First-principles data

Crystal; Symmetry; Case; lab value; Functional; Remark; Calculated band gap [eV]
trigonal ScCu2InO4; P-3m1; -; -; r2SCAN; -; 1.1
LiNO3; R-3c; -0.5% uniaxial strain along [11-20]; -; PBEsol; -; 3.0
Ir2Co3Si10; R-3m; -; -; r2SCAN; -; 0.0
CdMgCl4; -; two-dimensional crystal, +0.8% biaxial strain in its plane; -; HSE06; -; 5.6
monoclinic GaAlB2N4; Cm; -3% uniaxial strain along [001]; -; WC; -; 3.9
monoclinic Hf7ZrC8; C2/m; at 10 GPa; -; PBE; -; 0.0
monoclinic MgAlPO5; P21/c; -; -; rev-vdW-DF2; -; 4.9
PbZrS3; Pnma; -; -; GLLB-SC; -; 2.5
rhombohedral LaFe3B4O12; R32; +1.5% biaxial strain in the (0001) plane; -; HSE06; not the ground state; 3.3
CdZnO2; P3m1; -; -; HSE06; -; 1.1
cubic Pb2HfRuO6; Fm-3m; -; -; PBE; -; 0.0
Hg3Bi2S2Cl8; C2/m; -; band gap = 3.26 eV (optical measurement); r2SCAN+rVV10; -; 3.3
CsLiTa2O6; Fm-3m; at 2.5 GPa; -; PBE0@PBE; -; 4.6
Pb3Ti2SnO9; P4/mmm; -; -; PBEsol; -; 1.7
PtSSe; -; sheet, +1.6% biaxial strain in its plane; -; rev-vdW-DF2; -; 1.4
tetragonal GeSi5; I-4m2; -; -; LDA; -; 0.5
monoclinic IrPdNi2Si4; Pm; -; -; SCAN; -; 0.0
tetragonal RuNiAl2; P4/mmm; +4.5% shear strain between [100] and [001]; -; PBE; -; 0.0
tetragonal CsLaSn2O6; I-42m; -; -; HSE06@PBE; -; 2.5
NaMgHCl2; P2/m; -; -; r2SCAN; -; 5.0
Sr2AgInO4; P4/mmm; -; -; MS2; -; 1.3
trigonal InBNSb; P3m1; +2.4% biaxial strain in the (0001) plane, other dimensions held; -; PBEsol; -; 0.0
tetragonal CaIr2As2; I4/mmm; -; -; SCAN; -; 0.0
tetragonal HfZr3S8; P-4m2; -; -; HSE06@PBE; -; 1.8